Simulation summary

## Ag8Zn4Sn4S4Te11I [P1]
r²SCAN results
unit-cell edge length a: 8.800 Å
lattice constant b: 11.51 Å
c lattice constant: 11.52 Å

## Zn3GaAlN4 [Cc], neutral nitrogen-site vacancy (V_N) (site 1 of 4), 36-atom supercell, elemental reference states
GGA-PBEsol results
ΔE_f: 2.51 eV

## molybdenum mononitride [P3m1], lanthanum substituting for molybdenum (La_Mo), 1 in every 18 substituted
OFR2 results
remark: doubtful: it includes the strain energy of another functional's geometry
substitutional energy: 0.81 eV

## (110) Pd4AuZn5 surface [P4/mmm], 8.1 Å thick
HSE results
remark: doubtful
average DOS within approximately ±0.2 eV of the Fermi level: 0.320 states/eV per atom

## UAsTe [P4/nmm], bismuth substituting for tellurium (Bi_Te), 1 in every 8 substituted
r²SCAN results
average DOS within approximately ±0.4 eV of the Fermi level: 0.904 states/eV per atom
spin polarisation in the vicinity of the Fermi level: 74.78 %
net spin magnetic moment per cell: 18.76 μB
highest spin magnetic moment among all atomic sites: 2.413 μB

## MoSi2-type Au2Al [I4/mmm], molybdenum substituting for aluminum (Mo_Al), 1 in every 9 substituted
GGA-PBEsol results
substitutional energy: 1.80 eV

## Zr3Ti3SiAs2 [P-62m]
HSE results
average DOS within approximately ±0.2 eV of the Fermi level: 0.272 states/eV per atom

## Sc2ZrPd3 [P4/mmm], neutral Zr vacancy, 24-atom cell
HISS results
average DOS within approximately ±0.4 eV of the Fermi level: 0.565 states/eV per atom

## TaW3Se5Te3 [P3m1], arsenic substituting for selenium (As_Se) (site 1 of 5), 1 in every 15 substituted
HSE results
average DOS within approximately ±0.4 eV of the Fermi level: 0.272 states/eV per atom

## (100) La3Fe2B2N3 surface [I4/mmm], 3.6 Å thick
PET-OMat-S (machine-learned potential) results
E_surf: 1.16 J/m2

## MgHgSe2 [Cm]
GGA-PBEsol results
average distance from Hg to its 4 nearest neighbors: 2.658 Å

## LaHg2 [P6/mmm]
PET-OMAD-S (machine-learned potential) results
remark: doubtful: it relaxed to a cell whose proportions differ from the given one's by over 8%
volume: 25.1 A^3/atom
experiment: volume 25.83 Å³/atom (diffraction)